Task: estimate the HSE06 result for Sc2AlN3 (No. 10).
Answer: calculated maximum gap around the Fermi energy 1.478 eV and calculated energy gap between occupied and unoccupied states 1.478 eV

Task: estimate the PBE result for a neutral O vacancy (3-fold site) in KCuNb2O6 (R32) (40-atom cell) (remark: doubtful: the moment doesn't fit the electron count, so bands are partly filled on this k-mesh).
Answer: calculated maximum gap around the Fermi energy 0.639 eV and calculated energy gap between occupied and unoccupied states 0.000 eV

Task: estimate the PBE+D3(BJ) result for B3Al2As5 (No. 5).
Answer: calculated maximum gap around the Fermi energy 0.997 eV and calculated energy gap between occupied and unoccupied states 0.997 eV

Q: What does PBE0 give for Zn substituting for In in GaInO3 (R32) (1 in 8) (remark: doubtful: the k-mesh, or the interpolation on it, may be too coarse)?
A: The calculated maximum gap around the Fermi energy is 2.989 eV and the calculated energy gap between occupied and unoccupied states is 0.000 eV.
Experiment gives undoped GaInO3 (β-Ga2O3 type, C2/m) a band gap of 3.3 eV (approximate).

Q: What does PBEsol give for the As_Ge defect (next to 2 Ge and 2 Si) in SiGe (No. 119) (x_As = 6.67%)?
A: The calculated maximum gap around the Fermi energy is 0.415 eV and the calculated energy gap between occupied and unoccupied states is 0.000 eV.
As measured, Si0.5Ge0.5 (alloy, amorphous) has an optical gap of 1.43 eV (film, hydrogenated a-Si,Ge:H, about 50 at.% Ge, magnetron sputtered, Tauc plot).

Task: estimate the PBEsol result for the neutral v_Ba defect in Ba2ZrTiO6 (No. 225) (supercell size: 40 atoms) (remark: doubtful).
Answer: calculated maximum gap around the Fermi energy 2.490 eV
Experiment gives undoped Ba2ZrTiO6 (alloy, Pm-3m) a band gap of 3.3 eV (diffuse reflectance).

Task: estimate the PBE+D3(BJ) result for the Sb_Se defect (site 3 of 5) in W4Se5Te3 (No. 156) (1 out of 15).
Answer: calculated maximum gap around the Fermi energy 0.391 eV and calculated energy gap between occupied and unoccupied states 0.000 eV

Q: What does PBE give for HfO2 (P42/nmc)?
A: The calculated maximum gap around the Fermi energy is 4.684 eV and the calculated energy gap between occupied and unoccupied states is 4.684 eV.
In experiments on HfO2 (phase not stated), the band gap is 5.6 eV (approximate, gate dielectric).

Task: estimate the LDA result for Al substituting for Sn in 2H-SnS2 (P-3m1) (under -1.2% of biaxial strain in the (0001) plane, 1 in 9).
Answer: calculated maximum gap around the Fermi energy 0.613 eV and calculated energy gap between occupied and unoccupied states 0.000 eV
Measurements on undoped SnS2 (P-3m1) find a band gap of 2.17 eV.

Q: What does LAK give for Ga5BAs6 (Pmm2)?
A: The calculated maximum gap around the Fermi energy is 1.075 eV and the calculated energy gap between occupied and unoccupied states is 1.075 eV.

Task: estimate the HSE06 result for the Cu_Cd defect in Mg4CdO5 (No. 87) (1 out of 4) (remark: doubtful).
Answer: calculated maximum gap around the Fermi energy 3.006 eV

Q: What does r2SCAN0 give for Sc4AlInN6 (No. 12)?
A: The calculated maximum gap around the Fermi energy is 3.090 eV and the calculated energy gap between occupied and unoccupied states is 3.090 eV.

Task: estimate the HSE06 result for the neutral v_S defect in a sheet of Sn2SeS3 (supercell size: 36 atoms).
Answer: calculated maximum gap around the Fermi energy 1.081 eV and calculated energy gap between occupied and unoccupied states 1.081 eV

Q: What does PBEsol give for the neutral v_O defect (site 1 of 4) in YNbO4 (No. 4) (supercell size: 24 atoms)?
A: The calculated maximum gap around the Fermi energy is 2.614 eV and the calculated energy gap between occupied and unoccupied states is 0.059 eV.
Measurements on undoped YNbO4 (C2/c) find an optical gap of 4.4 eV (luminescence excitation spectrum).

Q: What does HSE06 give for Hf2ZrTiO8 (I-42m)?
A: The calculated maximum gap around the Fermi energy is 5.064 eV and the calculated energy gap between occupied and unoccupied states is 5.064 eV.

Q: What does HSE06 give for SnSi4C5 (No. 160) (remark: doubtful: the step to a band edge, which was taken from another method's bands, may not hold here)?
A: The calculated maximum gap around the Fermi energy is 1.865 eV and the calculated energy gap between occupied and unoccupied states is 1.865 eV.